Simulation summary

Within DFT-PBEsol, BiPd2RhTe2 (bismuth palladium rhodium telluride) (space group Pnma, No. 62) is found to have a V/N of 20.9 Å3/atom. Within r2SCAN+rVV10, Ta10S21 (tantalum sulfide) (space group Pmma, No. 51) is found to have a V/N of 19.7 Å3/atom. Within r2SCAN+U, CdV7F16 (cadmium vanadium fluoride) (space group Immm, No. 71) is found to have a V/N of 12.8 Å3/atom. Ga3AlN4 (gallium aluminum nitride) (space group Cmc21, No. 36) was studied in hybrid DFT (HSE06), where its V/N equals 11.1 Å3/atom. Bi2Mg6O9 (bismuth magnesium oxide) (space group P-1, No. 2) was studied in r2SCAN+U, where its V/N equals 11.6 Å3/atom. Within DFT (r2SCAN), Li29Zn2O(CN2)15(NH2) (space group P1) is found to have a V/N of 11.8 Å3/atom. As measured, InAs (F-43m) has a volume of 27.79 Å³/atom (diffraction). Within r2SCAN+rVV10, InAs (space group Pnnm) is found to have a V/N of 28.1 Å3/atom. Within DFT (r2SCAN), PbTa7O19 (lead tantalum oxide) (space group C2, No. 5) is found to have a V/N of 12.6 Å3/atom. Within r2SCAN+rVV10, Tm2OS2 (space group P21/c) is found to have a V/N of 18.1 Å3/atom. Within DFT (r2SCAN), KLi3Nb4O8 (space group P-3m1) is found to have a V/N of 10.3 Å3/atom. Within r2SCAN+U, CuBe2AlO4 (copper beryllium aluminum oxide) (space group R-3m, No. 166) is found to have a V/N of 8.3 Å3/atom. Cu17S8 (space group P2) was studied in DFT (r2SCAN), where its V/N equals 14.4 Å3/atom. Ba4Cu3O7 (barium copper oxide) (space group I-43m, No. 217) was studied in r2SCAN+U, where its V/N equals 16.4 Å3/atom. Cu3S2Se2Ta (space group Cmm2, No. 35) was studied in hybrid DFT (HSE06), where its V/N equals 22.7 Å3/atom. Within DFT (r2SCAN), BiO12Sb2Ta3 (space group C2/c, No. 15) is found to have a V/N of 13.8 Å3/atom. Measurements on GaLaO3 (R-3c) find a volume of 11.91 Å³/atom (diffraction). rhombohedral perovskite GaLaO3 was studied in DFT (r2SCAN), where its V/N equals 11.8 Å3/atom. Sc3GaO6 (scandium gallium oxide) (space group R-3, No. 148) was studied in DFT (r2SCAN), where its V/N equals 11.4 Å3/atom. Gd8Ta7ReO32 (gadolinium tantalum rhenium oxide) (space group C2, No. 5) was studied in DFT (r2SCAN), where its V/N equals 12.6 Å3/atom. Within DFT (r2SCAN), LiZn2Ta2F15 (space group P2/c) is found to have a V/N of 13.4 Å3/atom. CaPbV2O8 (calcium lead vanadium oxide) (space group Cc, No. 9) was studied in r2SCAN+U, where its V/N equals 13.3 Å3/atom. ilmenite-type O3TiZn (space group R-3, No. 148) was studied in r2SCAN+U+rVV10, where its V/N equals 10.2 Å3/atom. Ba3Cu6O5Pb2Sc2 (space group Pmm2, No. 25) was studied in DFT (r2SCAN), where its V/N equals 17.5 Å3/atom. Within DFT (r2SCAN), Cd3GeNa2O6 (space group C2/m, No. 12) is found to have a V/N of 11.9 Å3/atom. Within DFT (r2SCAN), As4BeSi2Zn (space group P-42c, No. 112) is found to have a V/N of 20.1 Å3/atom.